DFT results

crystal; symmetry; theory; result; lab value
In6Pd3Rh2; P4/mmm; DFT (PBE); average volume per atom 18.9 Å³ per atom; -
K2OsO2(OH)4; I4/mmm; r2SCAN+rVV10; net magnetization 0.00 Bohr magnetons per atom; -
Li2NiBN; P4/nmm; DFT (PBE); E_f -0.56 eV/atom; -
CsCu3S2; P-3m1; r2SCAN+rVV10; average volume per atom 26.2 Å³ per atom; -
PtRbCs; F-43m; r2SCAN+rVV10; net magnetization 0.00 Bohr magnetons per atom; -
CrTiAs; P-62m; DFT (r2SCAN); "largest atomic magnetic moment 2.55 μ_B; Js 0.55 T; absolute value of the spin polarization at EF 51 %; magnetic energy difference ΔE = E_other − EFM (lowest-energy other order) 45 meV per magnetic atom"; -
Hf2CaSrO6; Imm2; r2SCAN0; net magnetization 0.00 Bohr magnetons per atom; -
LaKS2; R-3m; HSEsol; calculated electronic band gap 3.39 eV; LaKS2 (R-3m): optical gap 3.82 eV (at room temperature, from the photoluminescence excitation spectrum, on a lightly Eu-doped single crystal)
Ta4FeS8; P63/mmc; DFT (PBEsol); net magnetization 0.00 Bohr magnetons per atom; -
Hf2InC MAX phase; P63/mmc; DFT (r2SCAN); "ρ 11.42 g cm⁻³; E_coh per atom 6.50 eV/atom; density of states at the Fermi level 0.23 per eV per atom"; density 11.57 g/cm³ (theoretical density from lattice parameters)
CdPd; P4/mmm; DFT (r2SCAN); net magnetization 0.00 Bohr magnetons per atom; -
Ir2InK3O9; P-3m1; DFT (r2SCAN); E_f -1.27 eV/atom; -